DFT results

With r²SCAN, we obtain for FeCo3 (Pmmm) a mean density of states in a window of roughly ±0.2 eV centred on E_F of 0.590 states/eV per atom, an average electron speed at the Fermi level of 4.659 10⁵ m/s, a degree of spin polarisation around E_F of -58.25 % and a largest atomic spin magnetic moment of 2.762 Bohr magnetons.

Calculations on Sr2HfFeO6 (Fm-3m) (spins ferromagnetic) with GGA-PBE (remark: doubtful) yield a mean density of states in a window of roughly ±0.4 eV centred on E_F of 0.297 states/eV per atom and a degree of spin polarisation around E_F of -98.02 %.

Calculations on TiCo2 (P6_3/mmc) with r²SCAN (remark: doubtful) yield a mean density of states in a window of roughly ±0.4 eV centred on E_F of 1.121 states/eV per atom, a degree of spin polarisation around E_F of -42.52 % and a largest atomic spin magnetic moment of 1.411 Bohr magnetons.

With GGA-PBE, we obtain for cadmium antimonide (CdSb) (Pbca) (+1% biaxial strain in the (001) plane) an atomic volume of 31 Å³/atom. When unstrained CdSb (Pbca) is measured, the volume is 28.46 Å³/atom (diffraction).